First-principles data

HSE06 gives MoP (#194) a DOS within ~0.2 eV of E_F of 0.325 states/eV per atom and a Fermi-surface average of v_F of 7.795 10⁵ m/s. optB86b-vdW gives Sn₅Sr (#191) (keeping the SrIn₅ lattice) a DOS within ~0.2 eV of E_F of 0.459 states/eV per atom. SevenNet-l3i5+D3(BJ) (machine-learned potential) predicts that BiGaO₂S (#99) has an elastic tensor component C44 of 25.31 GPa, an isotropic Poisson ratio (VRH) of 0.324, a polycrystalline longitudinal sound velocity of 4.458 km s⁻¹, a polycrystalline transverse sound velocity of 2.277 km s⁻¹ and a Debye temperature derived from elastic moduli of 301.4 K. GGA-PBEsol gives Bi₄Ga₄HgTe (#160) an atomic volume of 32.3 Å³/atom. GGA-PBEsol predicts that Au2CaSnSe2Te2 (C2) (remark: doubtful: the cells may differ in a second way, such as a distortion that only some of them made, so their differences needn't come from the stated change) has an atomic volume of 28.7 Å³/atom. r²SCAN predicts that tetragonal zircon BiO₄V has a cell parameter a of 7.309 angstrom, a lattice constant c of 6.454 angstrom, a D_calc of 6.240 g cm⁻³ and a mean nearest-neighbour distance of 1.829 angstrom. Measurements on it find a = 7.307, c = 6.466 Å and a density of 6.25 g/cm³ (dreyerite, X-ray). RPA@r²SCAN gives Ba₂IO₅ (#5) an enthalpy of formation of -1.77 eV per atom. GGA-PBEsol gives CuMo₄Nb₃ (#139) a DOS within ~0.2 eV of E_F of 0.904 states/eV per atom, a shear modulus (VRH average) of 62.57 GPa, a Young's modulus E in the Hill approximation of 171.5 GPa, an elastic tensor component C11 of 317.7 GPa, an elastic tensor component C12 of 171.2 GPa and an elastic tensor component C13 of 174.9 GPa. r²SCAN predicts that Ca₂O₈Pb₃ (#12) has a min. optical phonon freq. at Γ (imag. as negative) of 74.00 cm^-1, a ⟨ε_∞⟩ of 4.246 and a directionally averaged long-wavelength refractive index of 2.061. LDA gives AlBNSb (#25) (remark: doubtful: it includes the strain energy of another functional's geometry) an enthalpy of formation of -0.16 eV per atom. r²SCAN gives SSc₄ (#166) (external pressure of 0.5 GPa) (remark: without LO-TO splitting) a highest-frequency Γ mode without LO–TO splitting of 345 cm^-1. GGA-PBEsol predicts that CaPb₄SSe₄ (#87) has a bulk modulus B_0 of 55 GPa. r²SCAN gives Cd3Zn2STe4 (Imm2) a D_calc of 5.515 g cm⁻³, a mean nearest-neighbour distance of 2.668 angstrom, a cell parameter a of 4.412 angstrom, a b lattice parameter of 4.413 angstrom, a lattice constant c of 31.25 angstrom and a ⟨d⟩ from the Zn site to its 4 NNs of 2.662 angstrom. GGA-PBEsol gives AgAu₅In₂ (#139) a bulk modulus B_0 of 134 GPa. GGA-PBEsol gives AlTa₈ (#139) (ε_biax = +1% in the (001) plane) (remark: without LO-TO splitting) a highest-frequency Γ mode without LO–TO splitting of 289 cm^-1. LDA predicts that W3Ag (Immm) has a DOS within ~0.2 eV of E_F of 0.670 states/eV per atom and a Fermi-surface average of v_F of 4.112 10⁵ m/s. HSE06 gives BaCl₆MgTl₂ (#148) an elastic tensor component C13 of 13.85 GPa, an elastic tensor component C33 of 25.80 GPa, an elastic tensor component C44 of 8.77 GPa, an isotropic Poisson ratio (VRH) of 0.334, a polycrystalline longitudinal sound velocity of 2.737 km s⁻¹ and a polycrystalline transverse sound velocity of 1.365 km s⁻¹. r²SCAN+D3(BJ) gives As₂CdCuHgO₈ (#1) a calculated band gap of 1.37 eV. optB88-vdW gives Au₂Nb₂V (#139) (remark: doubtful: it includes the strain energy of another functional's geometry) an enthalpy of formation of -0.12 eV per atom. r²SCAN gives CuIr₂Ta (#139) (ε_biax = +0.8% in the (001) plane) a DOS within ~0.2 eV of E_F of 0.455 states/eV per atom, a Fermi-surface average of v_F of 5.778 10⁵ m/s, a strain energy of 1.118 meV per atom and a direction-averaged in-plane stress σ_ip (positive for tension) of 1.656 GPa. HSE06+D3(BJ) gives BiSe₃Si (#148) a calculated band gap of 1.14 eV. PET-OMat-S (machine-learned potential) predicts that As₃Ga₂In (#156) has a lattice thermal conductivity (κ_xx + κ_yy + κ_zz)/3 at room temperature of 14.38 W/(m K), a κ_L perpendicular to c at room temperature of 15.31 W/(m K), a c-axis lattice thermal conductivity at room temperature of 12.53 W/(m K) and a directionally averaged lattice thermal conductivity at room temperature without isotope scattering of 14.50 W/(m K). GFN1-xTB (tight binding) gives S₂Ti (#14) (remark: without LO-TO splitting) a highest-frequency Γ mode without LO–TO splitting of 384 cm^-1. r²SCAN+rVV10 predicts that CsRbH4As2 (Pm) has a calculated E_g (direct) of 1.930 eV.